Calculated properties

crystal  space group  case  functional  volume [Å³/atom]  experiment
wurtzite indium(III) antimonide  -  -  revPBE+D3(BJ)  34.8  InSb (F-43m): volume = 34.12 Å³/atom (diffraction)
Sr4As2O  I4/mmm  -  DFT (PBEsol)  26.9  -
Hg₄S₃Se  No. 156  -  Stillinger-Weber (force field)  25.8  -
rock-salt silver(I) bromide  No. 225  under 2 GPa  DFT (LDA)  21.0  AgBr (Fm-3m) at ambient pressure: volume = 24.07 Å³/atom (diffraction)
orthorhombic GeNi  Pnma  -  PET-OMAD-S (machine-learned potential)  13.1  volume = 13.40 Å³/atom (diffraction)
BCT-zinc(II) oxide  -  -  AM05  12.4  ZnO (P63mc): volume = 11.90 Å³/atom (298 K, diffraction)
Ba₃HfPb₂O₉  No. 123  -  DFT (PBEsol)  15.3  -
Sc₂MnFeSi₂  No. 115  -  SevenNet-l3i5 (machine-learned potential)  16.0  -
VWO5  I4mm  -  MACE-MPA-0 (machine-learned potential)  17.5  -
Hg2SeS  P-4m2  -1.2% biaxial strain in the (100) plane  Stillinger-Weber (force field)  26.3  -
LuGaO3  P63/mmc  -  DFT (PBE)  12.4  -
palladosilicide (dipalladium silicide)  -  uniaxially strained by +1.2% along [11̄00]  DFT (r2SCAN)  14.2  unstrained Pd2Si (P-62m): volume = 13.94 Å³/atom (diffraction)
Pb₂Sn₂SeTe₃  No. 47  -  DFT (PBEsol)  31.1  -
karrooite (MgTi2O5)  Cmcm  at 5 GPa  DFT (PBEsol)  11.0  MgTi2O5 (Cmcm) at ambient pressure: volume = 11.37 Å³/atom (diffraction)
NdCr₄B  No. 191  -  DFT (PBE)  14.0  -
Co₂AgCu  No. 160  (0001) biaxial strain, ε = +1%  DFT (PBEsol)  12.5  -
Mn2PdCu3O6  C2  -  PBE+U  11.8  -
fluorite hafnium dioxide  -  -  DFT (PBEsol)  10.7  volume = 11.15 Å³/atom (diffraction)
Cs₄AlVP₄  No. 23  -  DFT (PBE)  34.7  -
P₄S₅ (tetraphosphorus pentasulfide)  No. 11  uniaxially strained by -0.75% along [001]  PET-OMAD-S+D3(BJ) (machine-learned potential)  19.6  unstrained P4S5 (P21/m): volume = 23.20 Å³/atom (diffraction)
BaSrZr₂O₆  No. 38  -  DFT (PBEsol)  14.4  -
Co₂InSb  No. 12  -  DFT (PBEsol)  15.9  -
Pb₅Ge₁₁  No. 156  (0001) biaxial strain, ε = +1%  PET-OMat-S (machine-learned potential)  30.3  -
Ni₂NH  No. 115  -  BLYP  8.9  -